With r²SCAN+rVV10, we obtain for In2Ge3Sb2 (Pc) a volume of 29.3 Å³ per atom.
Calculations on Zr4MoC5 (R-3m) with DFT-r2SCAN yield a volume of 12.4 Å³ per atom.
Calculations on CeMnFeB6 (Imm2) (no spin) with DFT-r2SCAN yield a volume of 8.9 Å³ per atom.
In experiments on Lu2Si2O7 (C2/m), the volume is 12.51 Å³/atom (293 K, diffraction). Calculations on C-type Lu2Si2O7 with DFT-r2SCAN yield a volume of 12.5 Å³ per atom.
With r²SCAN+U, we obtain for Li4CrNbW2O12 (P1) a volume of 10.1 Å³ per atom.
Measurements on SrNiP2O7 (P21/c) find a volume of 12.49 Å³/atom (diffraction). With r²SCAN+U, we obtain for SrNiP2O7 (P21/c) a volume of 12.6 Å³ per atom.
With DFT-r2SCAN, we obtain for La5V14Al12 (P-4m2) a volume of 18.8 Å³ per atom.
With r²SCAN+rVV10, we obtain for ScWP2 (P21/c) a volume of 16.7 Å³ per atom.
With DFT-r2SCAN, we obtain for ordered In0.5Ga0.5O (P21/m) a volume of 13.9 Å³ per atom.
Calculations on Nd2Pd3Sb4 (Pnma) with r²SCAN+rVV10 yield a volume of 23.2 Å³ per atom.
Calculations on CuInSiSe4 (I-4) with DFT-r2SCAN yield a volume of 25.2 Å³ per atom.
Calculations on Mg3VO4 (P4/mmm) with r²SCAN+U yield a volume of 9.5 Å³ per atom.
With r²SCAN+rVV10, we obtain for Ga2C2ON4 (P1) a volume of 14.5 Å³ per atom.
Calculations on Pt2In2Te5 (P63/mmc) with r²SCAN+rVV10 yield a volume of 26.3 Å³ per atom.
With DFT-r2SCAN, we obtain for Ca3ZrO5 (Pm) a volume of 13.5 Å³ per atom.
With r²SCAN+rVV10, we obtain for AgSc2O2(PO4) (P42/mcm) a volume of 11.9 Å³ per atom.